First-principles data

compound & space group & case & functional & remark & result & experiment \\
\hline
Pt3SeS5 & - & 2D form & revPBE & doubtful: it includes the strain energy of another functional's geometry & energy of mixing from PtSe2 and PtS2 as such sheets 4.806 meV/atom & - \\
ordered ZnSi0.75Ge0.25N2 & No. 1 & - & PBE+D3(BJ) & doubtful: it includes the strain energy of another functional's geometry & energy of mixing from ZnGeN2 and ZnSiN2 in the P21/c structure 4.346 meV/atom & - \\
tantalum tungsten molybdenum selenide (TaW2MoSe8) & No. 25 & Bi(Se) (next to 1 Mo and 2 W), 1 of 16 replaced & PBE+D3(BJ) & doubtful & density of states within about 0.4 eV of the Fermi level 0.399 states/eV per atom & - \\
ordered Ta0.5Nb0.5 & No. 65 & - & WC & - & density of states within about 0.2 eV of the Fermi level 1.386 states/eV per atom; mean Fermi velocity 5.444 10⁵ m/s & - \\
kyanite (Al2SiO5) & No. 2 & Ge(Al) (site 3 of 4), 1 of 8 replaced & HSEsol & doubtful: a missing or small moment may come from starting with too little spin, or none & calculated widest gap near the Fermi level 4.260 eV; calculated gap between filled and empty levels 0.000 eV; net spin moment of the cell 0.000 μB; largest spin moment on one atom 0.000 μB & undoped Al2SiO5 (kyanite, P-1): band gap 9.4 eV (300 K, normal-incidence specular reflectance) \\
ordered CuIn0.5Ga0.5O2 & No. 164 & - & PBE+U & doubtful & hole mass (harmonic mean over directions) 2.128 m_e & - \\
Y2Si2O7 & No. 11 & Al(Si) (site 2 of 2), 1 of 8 replaced & PBEsol & - & lattice constant a 5.055 Å; lattice constant b 8.003 Å; lattice constant c 7.371 Å; mean distance from the doped site to its 4 nearest neighbours 1.752 Å; change in volume per atom 0.572 % & - \\
copper indium sulfide (CuIn2S4) & No. 141 & Mn(In), 1 of 8 replaced & LDA & - & net spin moment of the cell 2.552 μB; largest spin moment on one atom 3.082 μB & - \\
Ti-W-Al compound TiWAl6 & No. 12 & - & PBEsol & - & density of states within about 0.4 eV of the Fermi level 0.301 states/eV per atom & - \\
ordered Mg0.8Zn0.2O & No. 166 & - & SevenNet-l3i5 (machine-learned potential) & - & energy of formation -2.4 eV/atom & - \\
Sr3Ge2As4 & No. 14 & P(As) (site 2 of 4), 1 of 16 replaced & PET-MAD-S 1.6 (machine-learned potential) & - & substitution energy 0.0 eV & - \\
Li8Ag4BiSb3 & P-43m & - & PBE & - & calculated band gap 0.0 eV & - \\
tin zinc selenide (SnZnSe2) & No. 160 & Br(Se) (next to 3 Sn), 1 of 14 replaced & PBEsol+D3(BJ) & doubtful: the moment doesn't fit the electron count, so bands are partly filled on this k-mesh & net spin moment of the cell 0.538 μB; largest spin moment on one atom 0.069 μB & - \\
chromium molybdenum nitride (CrMoN2) & No. 156 & - & PBE & doubtful: it includes the strain energy of another functional's geometry & energy of formation -0.4 eV/atom & - \\
nickel sulfide (Ni3S4) & No. 141 & Co(Ni) (6-fold site), 1 of 12 replaced & revPBE & - & density of states within about 0.4 eV of the Fermi level 0.553 states/eV per atom & - \\
SnSi4 & Cm & neutral Sn vacancy (site 1 of 2), 30-atom cell, Si-rich & PBEsol & doubtful & defect formation energy 2.6 eV & - \\
ordered Sn0.25Ge0.75 & No. 156 & Sn(Ge)^{0} (site 5 of 6), calculated in a cell of 32 atoms & r2SCAN & - & mean outward shift of the defect site's first shell of neighbours 0.109 Å; largest shift of a host atom 0.132 Å & - \\
monoclinic KO3Cl & - & (010) surface plane, slab thickness = 8.4 Å & PBEsol & - & calculated smallest direct gap 5.090 eV & bulk KO3Cl (P21/m): band gap 8.0 eV (reflection and photoemission yield spectra) \\
ordered Ge0.5Si0.5O2 & No. 65 & (100) surface plane, slab thickness = 12.3 Å & r2SCAN+D3(BJ)-ATM & - & ionization energy 8.4 eV & - \\
SnSi2Ge3 & No. 119 & - & PBEsol & doubtful: it includes the strain energy of another functional's geometry & energy of formation 0.1 eV/atom & - \\
AgCuBr2 & R3m & - & AM05 & - & calculated widest gap near the Fermi level 0.726 eV; calculated gap between filled and empty levels 0.726 eV & - \\
ordered Sr0.5Ca0.5CuSb & No. 164 & Pb(Cu), 1 of 8 replaced & PBE & - & density of states within about 0.4 eV of the Fermi level 0.203 states/eV per atom & - \\
ordered PbS0.8Se0.2 & No. 166 & (11-20) surface plane, slab thickness = 8.4 Å & PBEsol & - & surface energy 0.4 J/m2 & - \\
ordered Mg0.5Cd0.25Hg0.25Te & No. 8 & - & PBE & - & energy of formation -0.6 eV/atom & - \\